Computed values

Compound; Symmetry; Case; measured; Functional; Remark; Result
antifluorite magnesium germanide; -; -; -; PET-OMAD-S (machine-learned potential); -; lowest optical phonon at the zone centre (negative if imaginary) 209.7 cm⁻¹
orthorhombic PbHfO₂S; Pmm2; -; -; GGA-PBEsol; -; longest distance from O to its first shell of neighbours 2.044 Å
TiPd2Zn; P4/mmm; +3% biaxial strain in the (001) plane, other dimensions held; -; PET-OMAD-S (machine-learned potential); -; "energy relative to the unstrained cell 24.34 meV/atom; mean in-plane stress, positive in tension 8.390 GPa"
orthorhombic Fe₂AlB₂; Cmmm; +1% (100) biaxial strain; unstrained Fe2AlB2 (Cmmm): volume 9.28 Å³/atom (diffraction); GGA-PBE; -; volume 9.3 Å³/atom
trigonal ordered Sn₀.₂₅Si₀.₇₅C; P3m1; -3% (0001) biaxial strain; -; GGA-PBEsol; -; volume 11.1 Å³/atom
trigonal MgCdSeTe; P3m1; -; -; LDA; -; volume 30.0 Å³/atom
Mg2CuCd; Fm-3m; on the lattice of Mg2AuCd; -; SCAN; -; "density of states within about 0.2 eV of the Fermi level 0.270 states/eV per atom; mean Fermi velocity 12.75 10⁵ m/s"
orthorhombic TaWO₅; Pmma; -; -; GGA-PBE; -; formation energy -2.35 eV/atom
Y3Sc3GaN7; R3m; -; -; LDA; -; volume 12.0 Å³/atom
cubic antimony; Pm3̄m; -; "Sb (R-3m): shear modulus 19 GPa, Young's modulus 77.9 GPa (as-cast); Sb (α-As type, R-3m): Poisson's ratio 0.25"; PET-MAD-S 1.6 (machine-learned potential); -; "shear modulus (Hill average) 25.93 GPa; Young's modulus (Hill average) 66.85 GPa; elastic constant C11 128.4 GPa; elastic constant C12 15.02 GPa; elastic constant C44 14.42 GPa; Poisson's ratio (Hill average) 0.289"
HfSSe; -; two-dimensional structure, constrained to the MoSSe lattice; -; GGA-PBEsol; -; work function 5.43 eV
ilmenite magnesium metastannate; -; -; -; GGA-PBE; -; electron effective mass 0.29 m_e
Ta2S5; C2/m; -; -; r²SCAN; doubtful: the gap is so narrow that the bands may be crossed or inverted; calculated smallest direct gap 0.384 eV
delafossite cuprous aluminate; R3̄m; +2.4% (0001) biaxial strain; unstrained CuAlO2 (rhombohedral delafossite, R-3m): highest zone-centre phonon 767.2 cm⁻¹ (Raman spectroscopy); GGA-PBE; without LO-TO splitting; highest zone-center phonon 716 cm-1
tetragonal SrPbBr₄; P4/nmm; under 4 GPa pressure; -; r2SCAN+D3(BJ); -; volume 27.7 Å³/atom
tetragonal MgY₂O₄; I4/mmm; -; -; MACE-MPA-0 (machine-learned potential); -; volume 12.3 Å³/atom
orthorhombic NaLaRu₂O₆; Amm2; -; -; GGA-PBE; -; formation energy -1.69 eV/atom
tetragonal Na₆O₂ClBr; P4/mmm; -; -; GGA-PBE; -; formation energy -1.44 eV/atom
monoclinic Hf₂Ti₄C₃N₃; Cm; -; -; r²SCAN; -; formation energy -1.52 eV/atom
orthorhombic GeSi₂O₆; C222; uniaxial strain ∥ [001]: +1.6%; -; GGA-PBE; -; "lattice constant a 5.138 Å; lattice constant b 9.032 Å; lattice constant c 5.789 Å; density 2.779 g/cm³; mean distance to the nearest neighbour 1.639 Å; shortest distance from O to its first shell of neighbours 1.622 Å"
WC-type niobium nitride; P6̄m2; -; NbN (phase not stated): formation enthalpy -237.7 kJ/mol (298 K); SevenNet-0 (machine-learned potential); -; formation energy -0.99 eV/atom
cubic CaRh₂; Fd3̄m; under 10 GPa pressure; -; PET-OMat-S (machine-learned potential); -; lowest optical phonon at the zone centre (negative if imaginary) 76.64 cm⁻¹
hexagonal tungsten mononitride; P6₃/mmc; -; -; SCAN; -; density of states within about 0.2 eV of the Fermi level 0.374 states/eV per atom
rhombohedral RuIr₃O₈; R3̄; -; -; GGA-PBEsol; doubtful: the average over energy may be far from the value at the Fermi level itself, and can even change the other way; density of states within about 0.4 eV of the Fermi level 0.580 states/eV per atom